Calculated properties

Cs2TlScF6 (space group R3) by r2SCAN -> formation energy -3.31 eV per atom
NbReB (space group P-62m) by r2SCAN -> formation energy -0.57 eV per atom
BaAg2Ge2 (space group P4/nmm) by r2SCAN -> formation energy -0.28 eV per atom
FeOCl (space group I4/m) by r²SCAN+rVV10 -> formation energy -1.46 eV per atom; vs experiment: FeOCl (Pmmn): formation enthalpy = -411 kJ/mol (powder, 298.15 K, HCl solution calorimetry)
ordered Rb1.5K0.5O (space group P2_1/m) by r2SCAN -> formation energy -1.05 eV per atom
K2RhHfO6 (space group Fm-3m) by r2SCAN -> formation energy -1.94 eV per atom
Ni2O3 (space group Pbcn) by r²SCAN+U -> formation energy -0.91 eV per atom; vs experiment: Ni2O3 (phase not stated): formation enthalpy = -489.5 kJ/mol
ordered K0.5Na0.5NO3 (space group R-3) by r2SCAN -> formation energy -1.02 eV per atom
Tm3NiGe4 (space group Cc) by PBE -> formation energy -0.67 eV per atom
Ba5Au6P6 (space group P-31m) by r2SCAN -> formation energy -0.89 eV per atom
2H-Ge0.5Si0.5 by r2SCAN -> formation energy 0.03 eV per atom
Cd3SbI3 (space group Amm2) by r²SCAN+rVV10 -> formation energy -0.45 eV per atom
CeTa3N5 (space group Cmcm) by PBE -> formation energy -1.19 eV per atom
Sr2Mg2Bi2O (space group I4/mmm), without spin polarization by r²SCAN+rVV10 -> formation energy -1.42 eV per atom
Ba2VMoO6 (space group I4/mmm) by r²SCAN+U -> formation energy -2.78 eV per atom
La2ScGaO6 (space group P2_1/c) by r2SCAN -> formation energy -3.40 eV per atom